First-principles data

1. (010) monoclinic Ba3 O6 W1 surface [C2/m], 12.1 Å film: r2SCAN VBM depth below vacuum 4.82 eV
2. CaOBr, Se substituting for Br in a sheet, 1 in 8: r2SCAN+rVV10 (remark: doubtful) VBM depth below vacuum 6.95 eV
3. Mg2CdZnSe4 [I-42m], (100) surface, 14.8 Å film: HSE06 VBM depth below vacuum 6.64 eV
4. (001) clinopyroxene MnGeO3 surface, 7.7 Å film: HISS (remark: not the ground state) VBM depth below vacuum 6.87 eV
5. (010) orthorhombic C1 Li1 N1 S1 surface [Pnma], 5.4 Å film: N12-SX (remark: doubtful: the cells may differ in a second way, such as a distortion that only some of them made, so their differences needn't come from the stated change) VBM depth below vacuum 7.20 eV
6. SrAgTaS4 [P21/m], (001) surface, 7.7 Å film: r2SCAN+D3(BJ)-ATM+SOC VBM depth below vacuum 5.28 eV
7. trigonal F2 O6 P2 Zr1 [P-3m1], two-dimensional crystal, 2 layers: r2SCAN+D3(BJ) VBM depth below vacuum 8.31 eV
8. (100) monoclinic O3 Sr1 Ti1 surface [P21/m], 10.8 Å film: r2SCAN VBM depth below vacuum 5.70 eV; vs lab value: O3 Sr1 Ti1 (cubic perovskite, Pm-3m): ionisation energy = 7.5 eV ((001) face, photoelectron spectroscopy)
9. (100) orthorhombic Cd1 Hg1 Se5 Zn3 surface [Imm2], 4.1 Å film: HSE03 VBM depth below vacuum 5.86 eV
10. PbSn2Se2Te [P3m1], (11-20) surface, 8.6 Å film: HSE06 VBM depth below vacuum 4.87 eV
11. (010) orthorhombic Ba1 Ir1 P1 surface [Cmce], 7.7 Å film: HSE06 VBM depth below vacuum 4.03 eV
12. Ba2NiB2O6 [C2/m], (100) surface, 12.3 Å film: PBEsol VBM depth below vacuum 3.26 eV